Relaxed structures from a DFT study of Ba on Ta's site in SrBi2Ta2O9 (Cmc21)

They can include metastable forms and reference structures, such as a clean host or a free molecule. Learned potentials proposed many of the starting structures, and made any amorphous part.

A periodic cell (BaBi16O72Sr8Ta15, charge -3), relaxed in DD-RSH-CAM with forces of up to 0.11 eV/Å left:
112
Lattice="0 0 -11.1166 0 11.1055 -5.5583 12.5713 -2.7764 0" pbc="T T T"
O 10.433 8.372 -15.54
O 1.633 8.378 -15.436
O 6.231 8.502 -15.152
O 12.515 3.923 -14.136
O 3.857 7.383 -14.124
Ta 10.467 4.202 -13.994
O 8.663 4.668 -13.996
Ta 2.018 6.943 -14.041
Sr 0.053 9.776 -13.992
Bi 7.567 6.715 -13.472
Bi 5.079 4.037 -13.393
Bi 4.929 9.38 -13.342
O 2.051 5.409 -12.882
O 2.009 10.65 -12.777
O 10.432 2.752 -12.741
O 10.437 8.288 -12.691
O 10.911 5.547 -12.644
O 1.601 8.117 -12.574
O 6.288 2.604 -12.373
O 6.379 5.366 -12.353
O 6.179 8.067 -12.346
O 8.709 0.945 -11.497
O 12.505 1.705 -11.437
O 3.912 3.841 -11.356
O 8.657 6.615 -11.381
Ta 2.074 4.185 -11.28
O 3.885 9.186 -11.333
Ta 10.531 1.382 -11.238
Sr 12.503 4.159 -11.2
Ta 10.498 6.941 -11.22
O 12.526 7.16 -11.248
Ta 2.041 9.666 -11.236
Sr 0.061 1.367 -11.092
Bi 5.287 1.6 -10.758
Bi 7.686 -1.317 -10.614
Bi 7.731 4.457 -10.641
Bi 5.046 7.109 -10.591
O 2.01 0.011 -10.218
O 2.042 5.695 -10.068
O 10.398 2.812 -9.96
O 1.531 3.021 -9.966
O 10.847 0.071 -9.872
O 10.813 5.571 -9.873
O 10.474 8.383 -9.932
O 6.511 0.161 -9.77
O 1.567 8.341 -9.817
O 6.47 3.023 -9.701
O 6.443 5.76 -9.564
O 6.209 8.512 -9.548
O 8.625 -1.137 -8.699
O 12.376 -1.668 -8.573
O 12.467 3.85 -8.575
O 8.651 4.588 -8.568
O 3.856 7.265 -8.564
Ta 2.031 6.935 -8.493
Ta 10.522 -1.376 -8.405
Sr 12.535 1.35 -8.413
Ba 2.68 1.505 -8.391
Ta 10.484 4.144 -8.421
Sr 12.522 6.937 -8.446
O 5.106 1.654 -8.195
Bi 7.194 1.224 -7.937
Bi 7.584 6.833 -7.875
Bi 5.036 9.58 -7.897
Bi 5.207 3.949 -7.842
O 1.962 5.476 -7.225
O 10.502 8.263 -7.211
O 10.793 -0.018 -7.058
O 10.385 2.704 -7.14
O 10.856 5.475 -7.094
O 1.569 8.213 -7.126
O 1.357 2.876 -6.899
O 6.374 5.505 -6.755
O 6.211 8.187 -6.818
O 6.321 -0.301 -6.728
O 6.497 2.935 -6.546
O 3.84 3.761 -5.951
O 8.662 6.644 -5.859
O 3.887 9.257 -5.861
O 12.521 7.151 -5.837
Sr 12.545 -1.411 -5.666
Ta 2.01 4.145 -5.705
Ta 10.508 6.957 -5.665
Ta 2.049 9.664 -5.741
O 8.632 0.906 -5.57
Ta 10.429 1.398 -5.62
O 12.443 1.736 -5.598
Sr 12.539 4.163 -5.646
Bi 7.577 -1.126 -5.152
Bi 7.52 4.382 -5.143
Bi 5.026 7.191 -5.144
Bi 5.054 1.621 -4.96
O 2.1 0.083 -4.497
O 10.322 2.865 -4.36
O 2.031 5.677 -4.448
O 10.902 0.027 -4.29
O 1.7 2.858 -4.258
O 10.854 5.6 -4.324
O 6.323 0.143 -4.007
O 6.292 5.727 -3.99
O 6.252 2.994 -3.935
O 3.914 1.693 -3.089
O 0.026 1.119 -3.044
Ta 10.515 -1.363 -2.881
O 8.688 -0.964 -2.948
Ta 2.039 1.373 -2.917
Sr 0.005 4.189 -2.908
Bi 7.644 1.141 -2.333
O 2.077 -0.174 -1.779
O 10.96 -0.067 -1.533
O 1.703 2.66 -1.527
O 6.298 -0.1 -1.289

A periodic cell (BaBi16O72Sr8Ta15, charge -2, net moment 1 μB), relaxed in DD-RSH-CAM with forces of up to 0.12 eV/Å left:
112
Lattice="0 0 -11.1166 0 11.1055 -5.5583 12.5713 -2.7764 0" pbc="T T T"
O 10.406 8.382 -15.542
O 1.639 8.376 -15.443
O 6.263 8.48 -15.12
O 12.506 3.929 -14.141
O 3.866 7.38 -14.121
Ta 10.47 4.193 -13.995
O 8.649 4.645 -14.021
Ta 2.024 6.947 -14.046
Sr 0.064 9.762 -13.996
Bi 7.572 6.697 -13.463
Bi 5.065 4.036 -13.368
Bi 4.971 9.378 -13.371
O 2.035 5.423 -12.877
O 10.417 2.737 -12.756
O 10.354 8.261 -12.694
O 10.897 5.536 -12.65
O 1.601 8.139 -12.588
O 6.29 2.606 -12.375
O 6.36 5.381 -12.335
O 6.21 8.1 -12.332
O 8.704 0.924 -11.49
O 12.496 1.701 -11.44
O 3.9 3.832 -11.394
Ta 2.069 4.184 -11.288
O 8.65 6.465 -11.303
O 12.5 7.165 -11.268
O 3.891 9.192 -11.33
Ta 10.532 1.377 -11.234
Sr 12.513 4.156 -11.211
Ta 10.505 6.928 -11.215
Ta 2.053 9.666 -11.243
Sr 0.053 1.369 -11.102
Bi 5.292 1.439 -10.912
Bi 7.724 -1.317 -10.591
Bi 7.674 4.489 -10.612
Bi 5.017 7.137 -10.593
O 1.991 0.005 -10.21
O 2.057 5.694 -10.069
O 10.397 2.816 -9.971
O 1.524 3.019 -9.972
O 10.849 0.064 -9.872
O 10.849 5.567 -9.866
O 10.445 8.374 -9.943
O 6.498 0.117 -9.755
O 1.556 8.344 -9.829
O 6.36 2.853 -9.628
O 6.215 8.51 -9.554
O 6.37 5.715 -9.506
O 8.617 -1.08 -8.676
O 12.48 3.845 -8.572
O 8.653 4.597 -8.582
O 3.856 7.308 -8.573
O 12.366 -1.689 -8.546
Ta 2.02 6.941 -8.5
Ta 10.518 -1.391 -8.395
Sr 12.537 1.35 -8.411
Ba 2.685 1.518 -8.428
Ta 10.49 4.151 -8.431
Sr 12.527 6.947 -8.45
O 5.159 1.701 -8.3
Bi 7.3 1.234 -7.958
Bi 7.601 6.863 -7.85
Bi 5.022 9.551 -7.905
Bi 5.2 4.086 -7.771
O 2.007 -0.416 -7.199
O 10.39 2.694 -7.164
O 1.987 5.49 -7.226
O 10.492 8.264 -7.22
O 10.803 -0.032 -7.058
O 10.853 5.473 -7.095
O 1.569 8.225 -7.131
O 1.395 2.883 -6.912
O 6.303 -0.225 -6.759
O 6.226 8.211 -6.807
O 6.36 5.549 -6.715
O 6.502 2.94 -6.591
O 3.866 3.816 -5.93
O 8.655 6.652 -5.879
O 3.896 9.285 -5.861
O 12.509 7.153 -5.832
Sr 12.569 -1.406 -5.676
Ta 2.014 4.157 -5.706
Sr 12.537 4.166 -5.65
Ta 10.512 6.958 -5.667
Ta 2.052 9.666 -5.745
O 8.625 0.925 -5.639
Ta 10.435 1.399 -5.634
O 12.453 1.733 -5.617
Bi 7.559 -1.113 -5.171
Bi 7.553 4.364 -5.105
Bi 5.05 7.179 -5.118
Bi 5.076 1.628 -4.959
O 2.084 0.074 -4.486
O 10.32 2.866 -4.378
O 2.028 5.683 -4.446
O 10.886 0.032 -4.303
O 1.712 2.86 -4.269
O 10.835 5.603 -4.328
O 6.329 0.156 -4.011
O 6.322 5.735 -3.977
O 6.274 2.99 -3.942
O 0.011 1.128 -3.058
O 3.918 1.692 -3.084
O 8.676 -0.953 -2.969
Ta 10.514 -1.362 -2.891
Ta 2.041 1.376 -2.924
Sr 0 4.186 -2.914
Bi 7.687 1.142 -2.345
O 2.07 -0.161 -1.772
O 10.947 -0.07 -1.541
O 1.69 2.665 -1.539
O 6.283 -0.058 -1.29
